Simulation summary

Compound & Symmetry & Case & Functional & Remark & Result & experiment \\
\hline
ZrTiSi4 & F222 & neutral C interstitial, 36-atom cell, from the pure elements & DFT (PBE) & - & formation energy 1.70 eV & - \\
TaW3S8 & P-6m2 & - & rSCAN & - & density of states within about 0.4 eV of the Fermi level 0.167 states/eV per atom & - \\
SnGeSb2Te5 & Cm & (010) surface, 12.4 Å film & PET-OMat-S (machine-learned potential) & - & surface energy 0.08 J/m² & - \\
silver & - & neutral interstitial N atom (N_{i}), supercell of 27 atoms & DFT (PBE) & doubtful: the k-mesh, or the interpolation on it, may be too coarse & density of states within about 0.4 eV of the Fermi level 0.326 states/eV per atom & - \\
NbMoS4 & P-6m2 & neutral vacancy on the Mo sublattice (V_{Mo}), supercell of 24 atoms & r2SCAN+rVV10 & - & density of states within about 0.4 eV of the Fermi level 0.677 states/eV per atom & - \\
PtAl & P4/mmm & - & revPBE & - & density of states within about 0.2 eV of the Fermi level 0.332 states/eV per atom; mean Fermi velocity 9.249 10⁵ m/s & - \\
lithium aluminate & P4_12_12 & - & WC & - & calculated widest gap near the Fermi level 4.477 eV; calculated gap between filled and empty levels 4.477 eV & - \\
RuMo (11-20) surface & R-3m & 9.7 Å thick film & PET-OMat-S (machine-learned potential) & - & surface energy 2.47 J/m² & - \\
ordered Al0.5Ga0.5P (001) surface & Pmmn & 21.6 Å thick film & RPBE & - & work function 4.77 eV & - \\
In2GaTe2Se & P3m1 & neutral vacancy on the In sublattice (V_{In}) (next to 6 Te), supercell of 24 atoms & DFT (PBEsol) & - & mean outward shift of the defect site's first shell of neighbours 0.007 Å; largest shift of a host atom 0.250 Å & - \\
SrCd2Sb2 & - & (11-20) film, about 9 Å thick & r2SCAN meta-GGA & - & ionization energy 4.11 eV & - \\
yttrium chloride & C2/m & ultrathin sheet, 2-layer-thick film & HSE06@PBE & - & electron affinity 2.83 eV & - \\
LaYO3 & P-3m1 & (11-20) surface, 7.5 Å film & HSE06 hybrid DFT & - & calculated smallest direct gap 3.877 eV & - \\
ordered PbTe0.25Se0.75 & Pm-3m & - & DFT (PBEsol) & - & volume 29.7 Å³ per atom & - \\
B3N2P & Cm & - & DFT (PBE) & - & density of states within about 0.2 eV of the Fermi level 0.206 states/eV per atom & - \\
TiMnIr2Br12 & C2 & - & DFT-LDA & doubtful: it includes the strain energy of another functional's geometry & energy of mixing from TiIrBr6 and MnIrBr6 in the C2/c structure -23.10 meV/atom & - \\
orthorhombic GeS & Pnma & - & rev-vdW-DF2 & - & volume 20.9 Å³ per atom & volume = 20.54 Å³/atom (diffraction) \\
CrMoCN & P3m1 & substitutional Sb impurity at the Mo site (Sb_{Mo}), 1-in-9 replacement & DFT (PBEsol) & - & density of states within about 0.4 eV of the Fermi level 0.494 states/eV per atom; net spin moment of the cell 0.000 μB; largest spin moment on one atom 0.000 μB & - \\
Cd6TeSSe4 & Cm & - & GLLB-SC & - & hole mass (harmonic mean over directions) 0.310 m_e & - \\
Sc2Ge2Sb2Te3Se5 & Pm & - & DFT (PBE) & doubtful & density of states within about 0.4 eV of the Fermi level 0.123 states/eV per atom & - \\
rhombohedral Sb & R-3m & (11-20) surface, 10.9 Å film & r2SCAN meta-GGA & doubtful: it includes the strain energy of another functional's geometry & surface energy 0.42 J/m² & - \\
Heusler VMn2Al & - & substitutional Ge impurity at the Al site (Ge_{Al}), 1-in-8 replacement & DFT (PBE) & doubtful & lattice constant a 5.803 Å; mean distance from the doped site to its 8 nearest neighbours 2.511 Å; change in volume per atom -0.447 % & - \\
L12 Pt3Zn & Pm-3m & neutral Pt vacancy, 32-atom cell, Pt-rich & DFT (PBEsol) & - & formation energy 1.72 eV & - \\
ordered Ga0.75Al0.25Sb & P3m1 & - & DFT (PBEsol) & - & volume 28.7 Å³ per atom & - \\